We ran PBEsol on tetragonal Ge3Sn (P-4m2) (remark: doubtful: the k-mesh, or the interpolation on it, may be too coarse) and found that its G_H is 29.83 GPa, its Young's modulus E in the Hill approximation is 76.47 GPa, its C11 is 93.78 GPa, its C12 is 38.97 GPa, its C13 is 42.99 GPa and its C33 is 88.00 GPa.
We ran PBEsol on monoclinic CuGaW2O8 (C2/c) (+2% biaxial strain in the (100) plane, other dimensions held) (remark: doubtful) and found that its CBM effective mass is 1.98 m0.
We ran rigid-ion Morse (force field) on alpha-PbO2-type SnO2 (Pbcn) (-0.75% uniaxial strain along [100]) and found that its mean atomic volume is 12 A^3/atom. When unstrained SnO2 (P42/mnm) is measured, the volume is 11.92 Å³/atom (diffraction).
When monoclinic CoNi2Cu3Sn2 (Pm) (-3% uniaxial strain along [100]) is calculated with LDA, the average DOS within approximately ±0.2 eV of the Fermi level is 0.594 states/eV per atom, the E(ε) − E(0) is 4.589 meV atom⁻¹ and the uniaxial stress σ (positive in tension) is -3.720 GPa.
We ran PBEsol on Fe2Pt3Ni3 (P4mm) and found that its net spin moment is 1.1 μ_B/atom.
When orthorhombic FePtNi2 (Pmm2) (-0.75% uniaxial strain along [100]) is calculated with PBEsol, the longest Fe bond length in the first coordination shell is 2.654 Å and the average strain perpendicular to the loading direction is 0.278 %.
We ran MS2 on rock-salt InN (Fm-3m) (-2.25% biaxial strain in the (001) plane, other dimensions held) and found that its E(ε) − E(0) is 24.67 meV atom⁻¹ and its average in-plane stress (σ_xx + σ_yy)/2 (tensile > 0) is -12.98 GPa.
When CoCuAl3 (P3m1) is calculated with PBE, the ΔH_f is -0.4 eV/atom.
When trigonal MgHgSeTe (P3m1) (on the lattice of CdHgSeTe) is calculated with PBEsol (remark: without LO-TO splitting), the maximum zone-center phonon frequency (no LO-TO splitting) is 270 cm-1.
When a two-dimensional crystal of MoSSe (+4.8% biaxial strain in its plane) is calculated with revPBE, the conduction band minimum below the vacuum level is 4.7 eV.
We ran PBEsol on TiTaMoAl (F-43m) and found that its calculated energy gap is 0.0 eV.
We ran LDA on trigonal Se (-1.2% biaxial strain in the (10-10) plane) and found that its calculated smallest valence-to-conduction band gap at the same k-point is 0.517 eV. In the lab, unstrained Se (P3221) shows a smallest direct gap of 1.95 eV (at an unstated temperature).
We ran MACE-MPA-0 (machine-learned potential) on Hf3PtSi4 (Pm) (remark: without LO-TO splitting) and found that its maximum zone-center phonon frequency (no LO-TO splitting) is 335 cm-1.
When tetragonal In2AlN3 (I-4m2) is calculated with HSE06@PBE, the calculated energy gap is 1.3 eV.
We ran PBEsol on BiRuO3 (R3c) and found that its calculated density is 10.08 g/cm³, its mean nearest-neighbor separation is 2.098 Å, its unit-cell parameter a is 5.735 Å, its c-axis lattice parameter is 12.42 Å and its average distance from the Ru site to its 6 nearest neighbors is 2.042 Å.
When orthorhombic Hf4ZrCN4 (Imm2) (-2.4% biaxial strain in the (001) plane) is calculated with r2SCAN, the unit-cell parameter a is 3.144 Å, the lattice constant b is 4.441 Å, the c-axis lattice parameter is 16.36 Å, the calculated density is 12.70 g/cm³, the mean nearest-neighbor separation is 2.221 Å and the distance from carbon to the closest atom in its first coordination shell is 2.221 Å.
When a two-dimensional crystal of ZrPI (+3% biaxial strain in its plane) is calculated with PBEsol (remark: without LO-TO splitting), the maximum zone-center phonon frequency (no LO-TO splitting) is 296 cm-1.
When rhombohedral Zn2HfSnO6 (R3) is calculated with PBE, the hole conductivity effective mass (directional harmonic mean) is 4.172 m0.
When orthorhombic BaTeSe (Fmmm) (+1% biaxial strain in the (010) plane) is calculated with HSE06@PBE, the calculated smallest valence-to-conduction band gap at the same k-point is 1.768 eV.
We ran PBEsol on vacancy-ordered double perovskite Cs2TiCl6 and found that its calculated density is 3.315 g/cm³, its mean nearest-neighbor separation is 2.621 Å, its unit-cell parameter a is 10.18 Å and its average distance from the Cs site to its 12 nearest neighbors is 3.605 Å. Experimentally, it has a density of 3.28 g/cm³ (298 K) and a = 10.24 Å.
When LaYN2 (P4/mmm) is calculated with PBEsol, the ΔH_f is -1.6 eV/atom.
When ilmenite-type MgGeO3 (R-3) is calculated with PBE+D3(BJ), the bulk modulus B is 163 GPa. In experiments on it, the bulk modulus is 187 GPa (ilmenite, powder, isothermal, K' assumed 4, cubic anvil press XRD).
When cubic BaZrO3 (Pm-3m) is calculated with PBE, the lowest optical-branch frequency at the BZ center (negative for an imaginary mode) is 86.40 cm-1, the average high-frequency dielectric constant is 4.869, the directionally averaged long-wavelength refractive index is 2.207 and the birefringence Δn (n_e − n_o) is 0.000. As measured, it has an electronic permittivity of 4.
We ran HSE06 on rhombohedral Sc2CaSnO6 (R3) and found that its calculated energy gap is 5.0 eV.